Simulation summary

compound & space group & theory & result & experimental value \\
\hline
MnPd2 & Pnma & r2SCAN, quasi-harmonic to first order & mean linear thermal expansion at 300 K by r2SCAN 12.9 10⁻⁶/K; mean linear thermal expansion from 300 to 1000 K by r2SCAN 13.3 10⁻⁶/K; mean Grüneisen parameter at 300 K by r2SCAN 2.17; thermal pressure coefficient at 300 K by r2SCAN 5.80 MPa/K & - \\
carlfriesite (CaTe$_3$O$_8$) & - & r2SCAN, quasi-harmonic to first order & mean linear thermal expansion at 300 K by r2SCAN 10.9 10⁻⁶/K; mean linear thermal expansion from 300 to 1000 K by r2SCAN 11.6 10⁻⁶/K; mean Grüneisen parameter at 300 K by r2SCAN 0.79; thermal pressure coefficient at 300 K by r2SCAN 1.84 MPa/K & - \\
SmAsO4 & I41/a & r2SCAN, quasi-harmonic to first order & mean linear thermal expansion at 300 K by r2SCAN 6.7 10⁻⁶/K; mean linear thermal expansion from 300 to 1000 K by r2SCAN 7.9 10⁻⁶/K; mean Grüneisen parameter at 300 K by r2SCAN 1.22; thermal pressure coefficient at 300 K by r2SCAN 3.02 MPa/K & - \\
δ-HfN & - & r2SCAN, quasi-harmonic to first order & mean linear thermal expansion at 300 K by r2SCAN 6.9 10⁻⁶/K; mean linear thermal expansion from 300 to 1000 K by r2SCAN 8.0 10⁻⁶/K; mean Grüneisen parameter at 300 K by r2SCAN 1.97; thermal pressure coefficient at 300 K by r2SCAN 5.70 MPa/K & linear thermal expansion coefficient 6.9 10⁻⁶/K (cubic B1, 273 to 1273 K) \\
hexagonal ScV$_6$Ge$_6$ & P6/mmm, no. 191 & r2SCAN, quasi-harmonic to first order & mean linear thermal expansion at 300 K by r2SCAN 10.9 10⁻⁶/K; mean linear thermal expansion from 300 to 1000 K by r2SCAN 11.7 10⁻⁶/K; mean Grüneisen parameter at 300 K by r2SCAN 1.96; thermal pressure coefficient at 300 K by r2SCAN 4.93 MPa/K & - \\
La2Au3Sb & Pmm2 & r2SCAN+rVV10, quasi-harmonic to first order & mean linear thermal expansion at 300 K by r2SCAN 12.1 10⁻⁶/K; mean linear thermal expansion from 300 to 1000 K by r2SCAN 12.1 10⁻⁶/K; mean Grüneisen parameter at 300 K by r2SCAN 1.68; thermal pressure coefficient at 300 K by r2SCAN 2.73 MPa/K & - \\
orthorhombic HfZrRh$_2$ & Cmcm, no. 63 & r2SCAN, quasi-harmonic to first order & mean linear thermal expansion at 300 K by r2SCAN 7.4 10⁻⁶/K; mean linear thermal expansion from 300 to 1000 K by r2SCAN 7.6 10⁻⁶/K; mean Grüneisen parameter at 300 K by r2SCAN 1.76; thermal pressure coefficient at 300 K by r2SCAN 3.97 MPa/K & - \\
La$_2$Hf$_2$O$_7$ pyrochlore & - & r2SCAN, quasi-harmonic to first order & mean linear thermal expansion at 300 K by r2SCAN 9.0 10⁻⁶/K; mean linear thermal expansion from 300 to 1000 K by r2SCAN 10.0 10⁻⁶/K; mean Grüneisen parameter at 300 K by r2SCAN 1.97; thermal pressure coefficient at 300 K by r2SCAN 4.65 MPa/K & linear thermal expansion coefficient 8.76 10⁻⁶/K \\
hexagonal Hf$_2$Se & P6$_3$/mmc, no. 194 & r2SCAN, quasi-harmonic to first order & mean linear thermal expansion at 300 K by r2SCAN 7.4 10⁻⁶/K; mean linear thermal expansion from 300 to 1000 K by r2SCAN 7.7 10⁻⁶/K; mean Grüneisen parameter at 300 K by r2SCAN 1.41; thermal pressure coefficient at 300 K by r2SCAN 2.70 MPa/K & - \\
cubic HoIn & Pm$\bar{3}$m, no. 221 & r2SCAN, quasi-harmonic to first order & mean linear thermal expansion at 300 K by r2SCAN 15.0 10⁻⁶/K; mean linear thermal expansion from 300 to 1000 K by r2SCAN 15.5 10⁻⁶/K; mean Grüneisen parameter at 300 K by r2SCAN 1.76; thermal pressure coefficient at 300 K by r2SCAN 2.81 MPa/K & - \\
tetragonal SrAu$_2$F$_8$ & I422, no. 97 & r2SCAN, quasi-harmonic to first order & mean linear thermal expansion at 300 K by r2SCAN 20.4 10⁻⁶/K; mean Grüneisen parameter at 300 K by r2SCAN 0.89; thermal pressure coefficient at 300 K by r2SCAN 1.88 MPa/K & - \\
X1-La$_2$SiO$_5$ & - & r2SCAN, quasi-harmonic to first order & mean linear thermal expansion at 300 K by r2SCAN 5.8 10⁻⁶/K; mean linear thermal expansion from 300 to 1000 K by r2SCAN 6.7 10⁻⁶/K; mean Grüneisen parameter at 300 K by r2SCAN 0.68; thermal pressure coefficient at 300 K by r2SCAN 1.44 MPa/K; thermal expansion along a at 300 K by r2SCAN 8.7 10⁻⁶/K; thermal expansion along b at 300 K by r2SCAN -1.7 10⁻⁶/K & - \\
trigonal FeGaTeO$_6$ & P$\bar{3}$1c, no. 163 & r2SCAN, quasi-harmonic to first order & mean linear thermal expansion at 300 K by r2SCAN 7.5 10⁻⁶/K; mean linear thermal expansion from 300 to 1000 K by r2SCAN 9.0 10⁻⁶/K; mean Grüneisen parameter at 300 K by r2SCAN 1.39; thermal pressure coefficient at 300 K by r2SCAN 3.98 MPa/K & - \\
trigonal InSiS$_3$ & P$\bar{3}$1m, no. 162 & r2SCAN+rVV10, quasi-harmonic to first order & mean linear thermal expansion at 300 K by r2SCAN 11.2 10⁻⁶/K; mean linear thermal expansion from 300 to 1000 K by r2SCAN 11.9 10⁻⁶/K; mean Grüneisen parameter at 300 K by r2SCAN 0.53; thermal pressure coefficient at 300 K by r2SCAN 0.86 MPa/K; thermal expansion along a at 300 K by r2SCAN 8.3 10⁻⁶/K; thermal expansion along b at 300 K by r2SCAN 8.3 10⁻⁶/K & - \\
Sc4Ga3Si & Pmm2 & r2SCAN, quasi-harmonic to first order & mean linear thermal expansion at 300 K by r2SCAN 10.6 10⁻⁶/K; mean linear thermal expansion from 300 to 1000 K by r2SCAN 11.4 10⁻⁶/K; mean Grüneisen parameter at 300 K by r2SCAN 1.37; thermal pressure coefficient at 300 K by r2SCAN 2.76 MPa/K & - \\
Rh2NbGa & I4/mmm & r2SCAN+rVV10, quasi-harmonic to first order & mean linear thermal expansion at 300 K by r2SCAN 8.7 10⁻⁶/K; mean linear thermal expansion from 300 to 1000 K by r2SCAN 9.1 10⁻⁶/K; mean Grüneisen parameter at 300 K by r2SCAN 2.25; thermal pressure coefficient at 300 K by r2SCAN 6.07 MPa/K & - \\
ScPtAl & Pnma & r2SCAN, quasi-harmonic to first order & mean linear thermal expansion at 300 K by r2SCAN 9.6 10⁻⁶/K; mean linear thermal expansion from 300 to 1000 K by r2SCAN 10.3 10⁻⁶/K; mean Grüneisen parameter at 300 K by r2SCAN 1.71; thermal pressure coefficient at 300 K by r2SCAN 3.78 MPa/K; thermal expansion along a at 300 K by r2SCAN 16.8 10⁻⁶/K; thermal expansion along b at 300 K by r2SCAN 2.1 10⁻⁶/K & - \\
cubic Ca$_6$SnO$_8$ & Fm$\bar{3}$m, no. 225 & r2SCAN, quasi-harmonic to first order & mean linear thermal expansion at 300 K by r2SCAN 10.7 10⁻⁶/K; mean linear thermal expansion from 300 to 1000 K by r2SCAN 12.1 10⁻⁶/K; mean Grüneisen parameter at 300 K by r2SCAN 1.43; thermal pressure coefficient at 300 K by r2SCAN 3.37 MPa/K & - \\
Y4TlS2 & Cmcm & r2SCAN, quasi-harmonic to first order & mean linear thermal expansion at 300 K by r2SCAN 10.7 10⁻⁶/K; mean linear thermal expansion from 300 to 1000 K by r2SCAN 11.3 10⁻⁶/K; mean Grüneisen parameter at 300 K by r2SCAN 1.55; thermal pressure coefficient at 300 K by r2SCAN 2.43 MPa/K & - \\
orthorhombic Ru$_2$Rh & Cmcm, no. 63 & r2SCAN, quasi-harmonic to first order & mean linear thermal expansion at 300 K by r2SCAN 6.8 10⁻⁶/K; mean linear thermal expansion from 300 to 1000 K by r2SCAN 7.3 10⁻⁶/K; mean Grüneisen parameter at 300 K by r2SCAN 2.18; thermal pressure coefficient at 300 K by r2SCAN 6.34 MPa/K & - \\
α-Zn$_3$V$_2$O$_8$ & - & r2SCAN, quasi-harmonic to first order & mean linear thermal expansion at 300 K by r2SCAN 10.5 10⁻⁶/K; mean linear thermal expansion from 300 to 1000 K by r2SCAN 11.8 10⁻⁶/K; mean Grüneisen parameter at 300 K by r2SCAN 1.41; thermal pressure coefficient at 300 K by r2SCAN 3.98 MPa/K & linear thermal expansion coefficient 18.1 10⁻⁶/K (298 to 873 K, mean coefficient) \\
alpha-MoB & - & r2SCAN, quasi-harmonic to first order & mean linear thermal expansion at 300 K by r2SCAN 5.5 10⁻⁶/K; mean linear thermal expansion from 300 to 1000 K by r2SCAN 6.7 10⁻⁶/K; mean Grüneisen parameter at 300 K by r2SCAN 1.75; thermal pressure coefficient at 300 K by r2SCAN 5.24 MPa/K & - \\
TiNb2C2 & R-3m & r2SCAN, quasi-harmonic to first order & mean linear thermal expansion at 300 K by r2SCAN 5.1 10⁻⁶/K; mean linear thermal expansion from 300 to 1000 K by r2SCAN 6.2 10⁻⁶/K; mean Grüneisen parameter at 300 K by r2SCAN 1.41; thermal pressure coefficient at 300 K by r2SCAN 3.51 MPa/K & - \\
orthorhombic YWB$_4$ & Pbam, no. 55 & r2SCAN, quasi-harmonic to first order & mean linear thermal expansion at 300 K by r2SCAN 5.1 10⁻⁶/K; mean linear thermal expansion from 300 to 1000 K by r2SCAN 6.7 10⁻⁶/K; mean Grüneisen parameter at 300 K by r2SCAN 1.33; thermal pressure coefficient at 300 K by r2SCAN 3.40 MPa/K & - \\